PBE+D3(BJ) predicts that a neutral Ba vacancy in cubic barium stannate (Pm-3m, no. 221) (40-atom supercell, referenced to the pure elements) (remark: doubtful: it includes the strain energy of another functional's geometry) has an energy of formation of 9.19 eV.
r2SCAN+rVV10 gives the (100) face of osmium dioxide (P4_2/mnm, no. 136) (4.5-Å-thick slab) an average DOS within approximately ±0.2 eV of the Fermi level of 0.814 states/eV per atom.
PBE predicts that the (001) face of high-temperature clinoenstatite (magnesium metasilicate) (C2/c, no. 15) (9.9-Å-thick slab) has an ionization potential of 6.16 eV.
PBE predicts that Ga3AlAs3Sb (P3m1, no. 156) has an a-axis lattice constant of 4.143 Å and a c lattice constant of 13.66 Å.
r²SCAN gives the (110) surface of Hf2Pd (I4/mmm) (6.9 Å film) an average DOS within approximately ±0.2 eV of the Fermi level of 0.978 states/eV per atom.
revPBE+D3(BJ) gives a nanosheet of alpha-tin monoxide (P4/nmm, no. 129) (1-layer) a computed band gap of 3.11 eV. When SnO (P4/nmm) is measured, the optical gap is 4.2 eV (nanostructure, 1 layer, electron energy-loss onset).
HSE06 gives the (100) face of Ga3As2Sb (I-4m2, no. 119) (4.1-Å-thick slab) an electron affinity χ of 3.55 eV.
r²SCAN predicts that a sheet of Ta2ZnS4 (P-3m1) (2 layers) (remark: doubtful) has an E_vac − E_F of 5.26 eV.
PBE gives the (010) face of InAl4As4Sb (Imm2, no. 44) (4.1-Å-thick slab) (remark: doubtful: it includes the strain energy of another functional's geometry) a specific surface energy of 0.53 J m⁻².
HSEsol predicts that a nanosheet of Bi2PV3C6 (remark: doubtful) has an electron affinity χ of 5.59 eV.
PBEsol gives the (110) surface of ScAu2In (Fm-3m) (9.5 Å film) an E_vac − E_F of 4.24 eV.
r²SCAN predicts that Co8IrAg2Cu (Pm, no. 6) has an average DOS within approximately ±0.4 eV of the Fermi level of 0.804 states/eV per atom, a spin polarization around the Fermi energy of -57.71 % and a largest atomic spin magnetic moment of 2.011 μ_B.